First-principles data

[r²SCAN] FeMo3Al2 [P3m1] (remark: not the ground state): ρ = 7.492 g/cm³, average nearest-neighbor distance ⟨dNN⟩ = 2.621 Å, a = 4.340 Å, lattice parameter c = 5.403 Å, average distance from Fe to its 14 nearest neighbors = 2.860 Å, average distance from Mo to its 14 nearest neighbors = 2.858 Å
[AM05] Ba2LuO3F [P4/nmm] (remark: doubtful: it includes the strain energy of another functional's geometry): enthalpy of formation = -3.35 eV/atom
[r²SCAN] LuScInF7 [Amm2]: ρ = 5.069 g/cm³, average nearest-neighbor distance ⟨dNN⟩ = 2.170 Å, a = 4.178 Å, unit-cell edge length b = 6.716 Å, lattice parameter c = 10.92 Å, average distance from Sc to its 7 nearest neighbors = 2.098 Å
[optB86b-vdW] FrLuSe2 [P63/mmc] (remark: doubtful: it includes the strain energy of another functional's geometry): enthalpy of formation = -1.69 eV/atom
[DFT-LDA] MgPb2Se3 [P-3m1], (0001) plane strained biaxially by -2.4%: calculated band gap Eg = 0.00 eV
[GFN1-xTB (tight binding)] Al3PAs2 [I-4m2], (001)-plane biaxial strain: +2%, cell clamped out of plane: strain energy = 7.588 meV per atom, average in-plane stress (σxx + σyy)/2 (tensile > 0) = 2.698 GPa
[r²SCAN] Al2SbBi [I-42d]: VRH shear modulus G = 29.33 GPa, Hill Young's modulus EH = 73.63 GPa, elastic tensor component C11 = 77.20 GPa, elastic tensor component C12 = 36.41 GPa, elastic tensor component C13 = 36.60 GPa
[PET-MAD-S 1.6 (machine-learned potential)] MgZnYSi2 [Pmmm] (remark: doubtful: the cell and its end members may not have kept one structure): ΔE_mix vs. P4/mmm Mg2YSi2 and P4/mmm Zn2YSi2 = -21.71 meV per atom
[HSE] Mn2Ga2S5 [P-3m1] (remark: not the ground state): calculated band gap Eg = 1.05 eV [expt.: band gap 1.58 eV (powder, diffuse reflectance)]
[r²SCAN] KGeSb [R3m]: a = 4.143 Å, lattice parameter c = 19.45 Å, ρ = 4.022 g/cm³, average nearest-neighbor distance ⟨dNN⟩ = 2.969 Å
[GGA-PBEsol] MgCdZn2Te4 [I-42m] (remark: doubtful): εs = 10.6
[rVV10] AuS2Cl [C2221], constrained to the AuS2Br lattice (remark: without LO-TO splitting): highest Γ-point phonon frequency = 599 cm⁻¹
[GGA-PBEsol] LiBa4AuC2O10 [I-42m]: electron effective mass = 1.96 mₑ
[r²SCAN] LiNi2Au9 [P-3m1], constrained to the LiPd2Au9 lattice: minimum optical phonon frequency ω_min at the Γ point (imaginary modes negative) = 30.06 cm⁻¹
[HSE] VPt2Ag [P4/mmm]: elastic tensor component C13 = 137.8 GPa, elastic tensor component C33 = 250.2 GPa, elastic tensor component C44 = 78.50 GPa, VRH Poisson's ratio = 0.325, polycrystalline P-wave velocity = 4.408 km/s, polycrystalline transverse sound velocity = 2.246 km/s
[r²SCAN] magnesium selenate [I-4]: atomic volume = 18.5 Å3/atom
[EAM (force field)] Au3Cu5 [Cmmm], (001)-plane biaxial strain: +2.4%, cell clamped out of plane (remark: without LO-TO splitting): highest Γ-point phonon frequency = 198 cm⁻¹
[DFT-LDA] ordered PbGe1.5Si1.5 [Pm]: atomic volume = 25.2 Å3/atom
[mBEEF] Hf5In [P-62m]: calculated band gap Eg = 0.00 eV
[MS-PBEl] ordered NbAs0.25P0.75 [Pmm2], (001)-plane biaxial strain: -4.5%, cell clamped out of plane: density of electronic states g(E) within roughly 0.2 eV on either side of the Fermi level = 0.152 states/eV per atom, strain energy = 111.5 meV per atom, average in-plane stress (σxx + σyy)/2 (tensile > 0) = -26.59 GPa
[MS2] RbO4Cl [I-42m]: atomic volume = 19.6 Å3/atom [expt.: RbO4Cl (Pnma): volume 16.82 Å³/atom (diffraction)]
[r²SCAN] SrCa3Rh6Mg2 [R3m]: highest Γ-point phonon frequency of the simulation cell = 336.4 cm⁻¹, ΔE_mix vs. R-3m Ca2Rh3Mg and R-3m Sr2Rh3Mg = 5.296 meV per atom
[GGA-PBEsol] KLiCdO2 [P3m1] (remark: doubtful): εs = 10.3
[TASK] LiBaScSb2 [I-4m2]: electron effective mass = 0.48 mₑ
[DFT-LDA] B2Al4P5As [P3m1]: harmonic average of the effective mass of holes over crystal directions = 0.367 mₑ
[MS1] HfSb2 [I4/mmm]: density of electronic states g(E) within roughly 0.2 eV on either side of the Fermi level = 0.403 states/eV per atom, mean Fermi velocity ⟨vF⟩ = 8.673 10⁵ m/s
[GGA-PBEsol] MgCd2Hg2Se5 [I-4m2]: enthalpy of formation = -0.55 eV/atom
[GGA-PBEsol] YScIn2N4 [P2/m]: bulk modulus K = 183 GPa
[TASK] Cs2LuAgBr6 [Fm-3m]: calculated band gap Eg = 4.70 eV
[SCAN] V2Os [P-3m1], constrained to the Nb2Os lattice: calculated band gap Eg = 0.00 eV
[OFR2] NbV2C2 [R-3m]: enthalpy of formation = -0.61 eV/atom
[GGA-PBEsol] Ga2Al2PAs3 [Fmm2], (001) plane strained biaxially by -0.75%: atomic volume = 21.9 Å3/atom